Simulation summary

- cubic CaF$_{2}$, -3% biaxial strain in (001), no Poisson relaxation: PBEsol theoretical direct band gap 7.735 eV; vs observed: unstrained CaF2 (Fm-3m): smallest direct gap 12.1 eV (far-UV reflectance)
- LaYO3 (space group P3m1), -1.5% uniaxial strain along [1-100]: PBE0 theoretical direct band gap 6.762 eV
- tetragonal SrTiO$_{3}$ (space group P4mm): rev-vdW-DF2 theoretical direct band gap 2.210 eV; vs observed: SrTiO3 (perovskite, Pm-3m): smallest direct gap 3.75 eV (ellipsometry)
- ScLuO3 (space group C2/m): PBE theoretical direct band gap 3.859 eV
- Na2Te (space group P63/mmc): PBEsol theoretical direct band gap 0.906 eV
- WMoS$_{2}$Se$_{2}$, atomically thin sheet, +1.6% uniaxial strain along the shortest lattice vector: r2SCAN theoretical direct band gap 1.551 eV
- CdHgPBr (space group Pmm2), +1.5% uniaxial strain along [010]: HSE06@PBE theoretical direct band gap 1.826 eV
- trigonal Ga$_{2}$AlP$_{3}$ (space group P3m1), constrained to the Ga$_{2}$AlAs$_{3}$ lattice: PBE theoretical direct band gap 1.161 eV
- HfZrTi2O8 (space group C222): PBEsol+U theoretical direct band gap 2.708 eV
- CuAu-I ordered InGaAs2 (space group P-4m2): r2SCAN theoretical direct band gap 0.299 eV; vs observed: Ga0.5In0.5As (alloy, F-43m): band gap 0.72 eV (polycrystal, 300 K, direct, n = 5e16 to 2.5e18 cm-3, photoconductivity)
- monoclinic GeSi$_{3}$O$_{8}$ (space group P2/m), -3.6% strain applied along the [100] axis: r²SCAN+D3(BJ) theoretical direct band gap 4.386 eV
- tetragonal YAlO$_{3}$ (space group I4/mcm): PBEsol theoretical direct band gap 3.623 eV
- cubic HfPtGe (space group F$\bar{4}$3m), constrained to the TiPtGe lattice: HSE06 theoretical direct band gap 2.931 eV
- trigonal MgCdSe$_{2}$ (space group P3m1): revTPSS theoretical direct band gap 1.624 eV
- Zr3Ge3N8 (space group R-3m): HSE06@PBE theoretical direct band gap 2.703 eV
- trigonal MgGeN$_{2}$ (space group P3m1), under biaxial strain of -0.8% in the (0001) plane: PBEsol theoretical direct band gap 0.268 eV; vs observed: MgGeN2 (Pna21): band gap 4.28 eV (film, optical transmittance)
- tetragonal Zr$_{2}$GeSiO$_{8}$ (space group I$\bar{4}$): HSE06@PBE theoretical direct band gap 6.202 eV
- K2PtH6 (space group Fm-3m): GW (G0W0@PBE) theoretical direct band gap 6.571 eV
- orthorhombic ZrS$_{2}$ (space group Pca2$_{1}$), +0.75% strain applied along the [100] axis: GFN1-xTB (tight binding) theoretical direct band gap 0.694 eV
- cubic WCl$_{6}$ (space group Im$\bar{3}$m): HSE06 theoretical direct band gap 2.770 eV
- trigonal Al$_{3}$P$_{2}$As (space group P3m1): HSE06 theoretical direct band gap 3.249 eV
- BaPbSn2O6 (space group P4/mmm): HSE06@PBE theoretical direct band gap 2.885 eV
- alpha-quartz SiO2 (space group P3121), +2.4% biaxial strain in the (0001) plane, other dimensions held: HSE06@PBE theoretical direct band gap 7.850 eV; vs observed: unstrained SiO2 (P42/mnm): optical gap 8.75 eV (single crystal, 290 K, optical absorption threshold)
- rhombohedral Sn$_{4}$S$_{7}$Se (space group R3m), +1.5% strain applied along the [1$\bar{1}$00] axis: PBE theoretical direct band gap 0.930 eV